Formula & Symmetry & Case & Theory & Remark & Result & experimental value \\
\hline
GaSc$_3$O(110) & Cmcm & slab thickness = 12.7 Å & HSE & - & electronic DOS in a window of about ±0.2 eV centered on the Fermi energy 0.484 states/eV per atom & - \\
GaScMg(10-10) & P-62m & slab thickness = 18.1 Å & r²SCAN+D3(BJ)-ATM & - & electronic DOS in a window of about ±0.2 eV centered on the Fermi energy 0.490 states/eV per atom & - \\
Cu$_2$Si(10-10) & P-62m & slab thickness = 9.9 Å & r²SCAN & - & electronic DOS in a window of about ±0.2 eV centered on the Fermi energy 0.292 states/eV per atom & - \\
VTiN(11-20) & P3m1 & slab thickness = 4.3 Å & HSE & - & electronic DOS in a window of about ±0.2 eV centered on the Fermi energy 0.480 states/eV per atom & - \\
In$_3$Cu$_2$RhMg$_3$ & - & slab cut parallel to the (10-10) plane, slab thickness of about 13 Å, surface indexed in the ordered cell & r²SCAN & - & electronic DOS in a window of about ±0.2 eV centered on the Fermi energy 0.355 states/eV per atom & - \\
Bi$_2$Ti & I4/mcm & - & MVS & - & electronic DOS in a window of about ±0.2 eV centered on the Fermi energy 0.396 states/eV per atom & - \\
AlNiIrZr(110) & F-43m & slab thickness = 6.6 Å & BEEF-vdW & - & electronic DOS in a window of about ±0.2 eV centered on the Fermi energy 0.597 states/eV per atom & - \\
Ta2Rh2In & - & (001) film, about 8 Å thick (on the ordered crystal's own axes), with Nb for the outermost Ta & PBEsol+SOC & - & electronic DOS in a window of about ±0.2 eV centered on the Fermi energy 1.067 states/eV per atom & - \\
Mo$_3$Ti$_3$Ge$_2$Si(10-10) & P-62m & slab thickness = 18.1 Å & optPBE-vdW & - & electronic DOS in a window of about ±0.2 eV centered on the Fermi energy 0.811 states/eV per atom & - \\
Sc$_4$BBi$_2$(001) & I4/mmm & slab thickness = 22.4 Å & DFT-LDA & - & electronic DOS in a window of about ±0.2 eV centered on the Fermi energy 0.750 states/eV per atom & - \\
Cr3Rh4 & I4/mmm & (100) surface, 5.3 Å film & r²SCAN+rVV10 & doubtful: the cells may differ in a second way, such as a distortion that only some of them made, so their differences needn't come from the stated change & electronic DOS in a window of about ±0.2 eV centered on the Fermi energy 1.112 states/eV per atom & - \\
Au$_4$SrBa(11-20) & P6/mmm & slab thickness = 9.5 Å & HSE & - & electronic DOS in a window of about ±0.2 eV centered on the Fermi energy 0.339 states/eV per atom & - \\
SnPdZr(010) & Pnma & slab thickness = 9.0 Å & HSE12s & - & electronic DOS in a window of about ±0.2 eV centered on the Fermi energy 0.622 states/eV per atom & - \\
AgAuHf & - & slab cut parallel to the (110) plane, thickness ≈ 8 Å, Cu substituted for the outermost Ag & GGA-PBEsol & - & electronic DOS in a window of about ±0.2 eV centered on the Fermi energy 0.598 states/eV per atom & - \\
Mo$_3$W$_4$(001) & C2/m & slab thickness = 15.6 Å & BEEF-vdW & - & electronic DOS in a window of about ±0.2 eV centered on the Fermi energy 0.740 states/eV per atom & - \\
TaW4 & I4/m & (100) surface, 17.8 Å film & GGA-PBEsol & - & electronic DOS in a window of about ±0.2 eV centered on the Fermi energy 0.615 states/eV per atom & - \\
GaNi$_5$Ir$_2$(110) & Fmmm & slab thickness = 10.4 Å & r²SCAN & - & electronic DOS in a window of about ±0.2 eV centered on the Fermi energy 1.419 states/eV per atom & - \\
Cr$_2$CoSe$_4$ & C2/m & - & SOGGA & - & electronic DOS in a window of about ±0.2 eV centered on the Fermi energy 0.501 states/eV per atom; spin polarization near E$_F$ 30.80 %; maximum spin magnetic moment on a single atom 2.863 μB & - \\
PdAsS(001) & P2$_1$3 & slab thickness = 8.9 Å & GGA-PBEsol & - & electronic DOS in a window of about ±0.2 eV centered on the Fermi energy 0.411 states/eV per atom & - \\
SnCu$_2$Sc$_2$(110) & Cmmm & slab thickness = 7.9 Å & GGA-PBEsol & - & electronic DOS in a window of about ±0.2 eV centered on the Fermi energy 0.816 states/eV per atom & - \\
FeCuSb & R3m & - & SOGGA & - & electronic DOS in a window of about ±0.2 eV centered on the Fermi energy 0.668 states/eV per atom; spin polarization near E$_F$ -23.96 %; maximum spin magnetic moment on a single atom 2.704 μB & FeCuSb (P4/nmm): ordered moment = 1.5 μB (for Fe, neutron powder diffraction) \\
Rh$_3$MnHf$_4$(110) & P4/mmm & slab thickness = 11.4 Å & HISS & - & electronic DOS in a window of about ±0.2 eV centered on the Fermi energy 0.307 states/eV per atom & - \\
Al$_2$InIr$_3$(110) & P4/mmm & slab thickness = 10.5 Å & GGA-PBEsol & - & electronic DOS in a window of about ±0.2 eV centered on the Fermi energy 0.453 states/eV per atom & - \\
IrNb & - & slab cut parallel to the (001) plane, thickness ≈ 10 Å, V substituted for the outermost Nb & r²SCAN & - & electronic DOS in a window of about ±0.2 eV centered on the Fermi energy 0.931 states/eV per atom & - \\